| crystal | symmetry | case | observed | functional | result |
|---|---|---|---|---|---|
| vacancy-ordered double perovskite Rb$_2$SnCl$_6$ | - | -2% uniaxial strain along [001] | unstrained Rb2SnCl6 (Fm-3m): volume 28.94 Å³/atom (diffraction) | r2SCAN+D3(BJ) | V/N 28.1 A^3/atom |
| ordered Al$_{0.5}$Ga$_{0.5}$AsO$_4$ | #119 | - | - | DFT-PBEsol | calculated band gap 2.21 eV |